At the HSE06 level, a neutral Sn-on-Ge antisite (site 2 of 4) in SnGe4SeTe4 (Cm) (30-atom cell) shows a calculated max. energy gap near E_F of 0.794 eV and a calculated gap between the highest occupied and lowest unoccupied levels of 0.794 eV.
According to r²SCAN+rVV10, the neutral Al_Ga defect (site 5 of 5) in Ga5Al3N8 (P3m1, no. 156) (simulation box of 48 atoms) has a calculated max. energy gap near E_F of 2.974 eV and a calculated gap between the highest occupied and lowest unoccupied levels of 2.974 eV.
At the HSE06 level, WMoTe4 (P-6m2, no. 187) shows a calculated max. energy gap near E_F of 1.160 eV and a calculated gap between the highest occupied and lowest unoccupied levels of 1.160 eV.
At the r2SCAN level, a sheet of GeSSe shows a calculated max. energy gap near E_F of 0.320 eV and a calculated gap between the highest occupied and lowest unoccupied levels of 0.320 eV.
At the PBEsol level, the Si_B defect in CaB2PtO6 (R-3, no. 148) (dopant: Si, 25%) shows a calculated max. energy gap near E_F of 1.911 eV and a calculated gap between the highest occupied and lowest unoccupied levels of 0.000 eV.
According to PBE, the As_C defect in wurtzite SiC (doped at 1 in 18, biaxially strained by +1.5% in the (0001) plane) has a calculated max. energy gap near E_F of 1.801 eV and a calculated gap between the highest occupied and lowest unoccupied levels of 0.000 eV. Experiment gives undoped SiC (P63mc) a band gap of 3.33 eV (optical).
At the LDA level, the neutral V_Ga defect in GaAlO3 (R3c, no. 161) (simulation box of 40 atoms) shows a calculated max. energy gap near E_F of 3.735 eV and a calculated gap between the highest occupied and lowest unoccupied levels of 0.000 eV. In experiments on GaAlO3 (alloy, R-3c), the band gap is 6.45 eV (film, XPS energy-loss onset).
At the PBE+D2 level, Ge substituting for N (next to 3 Ga and 3 Sc) in YScGaN3 (P3m1) (1 in 12) shows a calculated max. energy gap near E_F of 0.235 eV and a calculated gap between the highest occupied and lowest unoccupied levels of 0.000 eV.
At the HSE06@PBE level, ZnTlGaO4 (R3m, no. 160) shows a calculated max. energy gap near E_F of 2.015 eV and a calculated gap between the highest occupied and lowest unoccupied levels of 2.015 eV.
At the LAK level, the neutral V_Mg defect (site 3 of 3) in Mg5ZnO6 (Cmmm, no. 65) (simulation box of 24 atoms) shows a calculated max. energy gap near E_F of 4.349 eV and a calculated gap between the highest occupied and lowest unoccupied levels of 0.000 eV.
At the HSE06 level, Cd3S2Te (P3m1) (under -3% of biaxial strain in the (0001) plane (on the ordered crystal's own axes)) shows a calculated max. energy gap near E_F of 0.606 eV and a calculated gap between the highest occupied and lowest unoccupied levels of 0.606 eV.
According to HSE06@PBE, the neutral V_O defect (site 1 of 4) in LaYH2O4 (Pm, no. 6) (simulation box of 32 atoms) has a calculated max. energy gap near E_F of 4.013 eV and a calculated gap between the highest occupied and lowest unoccupied levels of 1.606 eV.
At the r²SCAN+D4 level, the neutral V_Lu defect in LuAl3O6 (R3, no. 146) (simulation box of 40 atoms) shows a calculated max. energy gap near E_F of 5.075 eV and a calculated gap between the highest occupied and lowest unoccupied levels of 0.280 eV.
At the revPBE level, the N_O defect (site 1 of 6) in Pb3ZrTi2O9 (Pmm2, no. 25) (dopant: N, 11.1%) shows a calculated max. energy gap near E_F of 1.530 eV and a calculated gap between the highest occupied and lowest unoccupied levels of 0.000 eV.
At the LDA level, the neutral Ga_B defect in Cu2GaBSe4 (I-4, no. 82) (simulation box of 32 atoms) shows a calculated max. energy gap near E_F of 0.960 eV and a calculated gap between the highest occupied and lowest unoccupied levels of 0.960 eV.
At the HSE06 level, B substituting for Si in alpha-quartz SiO2 (P3221) (16.7% B) shows a calculated max. energy gap near E_F of 6.202 eV, a calculated gap between the highest occupied and lowest unoccupied levels of 0.939 eV, a net spin magnetisation per cell of 1 μB and a largest atomic spin magnetic moment of 0.278 μB. When undoped SiO2 (quartz, P3121) is measured, the band gap is 9.0 eV (approximate).